First-principles data

Calculations on the monoclinic lanthanum tantalate(001) surface (P2₁/c) (film thickness 7.6 Å) with r2SCAN yield an ionization potential of 5.87 eV. When GeSe (orthorhombic (GeS-type, Pnma)) is measured, the ionisation energy is 5.47 eV (photoemission). Calculations on a sheet of alpha-GeSe (Pnma) (1 layer) with r2SCAN yield an ionization potential of 4.61 eV. Calculations on the α-lithium oxide(111) surface (film thickness 13.2 Å) with HSE06@PBE yield an ionization potential of 5.21 eV. With PBE, we obtain for the Cd₃ZnSe₂Te₂(010) surface (Cm) (film thickness 8.9 Å) an ionization potential of 5.48 eV. Calculations on the (110) facet of Si (silicon) (H-capped slab of thickness 11.6 Å) with PBE yield an ionization potential of 4.70 eV. Calculations on a nanosheet of SiP (silicon phosphide) with AM05 yield an ionization potential of 5.66 eV. Calculations on the (100) surface of Mg3Zn2O5 (C2/m) (4.3 Å film) with HSE06+D4 yield an ionization potential of 5.53 eV. Calculations on the (0001) surface of alpha-quartz GeO2 (P3121) (7.5 Å film) with LDA yield an ionization potential of 8.46 eV. Calculations on the Ga₂AlPAs₂(010) surface (Imm2) (film thickness 11.9 Å) with PBEsol yield an ionization potential of 5.16 eV. Experimentally, SiO2 (amorphous) has an ionisation energy of 9.4 eV. With LDA, we obtain for the (100) surface of alpha-cristobalite SiO2 (P43212) (10.2 Å film) an ionization potential of 7.44 eV. With PBE+D3, we obtain for the In₂AlAs₂Sb(010) surface (Imm2) (film thickness 4.3 Å) an ionization potential of 4.60 eV. Calculations on the (100) facet of LiCoPO₄ (lithium cobalt phosphate) (I-4) (film thickness 9.5 Å) with WC yield an ionization potential of 5.50 eV. Experimentally, the (110) surface of InSb (F-43m) has an ionisation energy of 4.77 eV (single crystal, (110) face, photoelectric threshold). Calculations on the (110) facet of InSb (indium antimonide) (film thickness 7.0 Å) with PBEsol yield an ionization potential of 4.64 eV. Calculations on the (010) surface of InGa2Al2As5 (Cm) (6.2 Å film) with r2SCAN yield an ionization potential of 5.40 eV. With PBE+D3(BJ), we obtain for a nanosheet of WSeTe (P6₃mc) (1-layer-thick film) (remark: doubtful) an ionization potential of 5.25 eV. Calculations on the (001) facet of HfSiO₄ (hafnium silicate) (P2₁/c) (film thickness 5.0 Å) with PBE yield an ionization potential of 6.09 eV. Calculations on the point defect Si_Sb (3-fold site) in a sheet of Bi₂Sb₂SeTe₂S₃ (x_Si = 25%) with PBE yield an ionization potential of 5.00 eV. With PBE+D3(BJ), we obtain for a nanosheet of Bi₂Te₂Se (R3m) (1-layer-thick film) (remark: doubtful) an ionization potential of 5.33 eV. Calculations on the AlBN₂(010) surface (Cm) (film thickness 8.2 Å) with HSE06@PBE yield an ionization potential of 5.60 eV. Calculations on the TiGeO₄(001) surface (P2₁/c) (film thickness 9.8 Å) with PBEsol yield an ionization potential of 6.83 eV. Calculations on the (11-20) facet of MgSiO₃ (magnesium metasilicate) (R3c) (film thickness 4.9 Å) with PBEsol yield an ionization potential of 6.23 eV. With PBE, we obtain for the ordered ZnSe₀.₅S₀.₅(100) surface (Pmn2₁) (film thickness 7.8 Å) an ionization potential of 6.10 eV. With LDA, we obtain for a nanosheet of Ge₂SiP₃ (Cm) (2-layer stack) an ionization potential of 5.11 eV. With BLYP, we obtain for the MgSnAs₂(11-20) surface (R3m) (film thickness 6.4 Å) an ionization potential of 4.77 eV.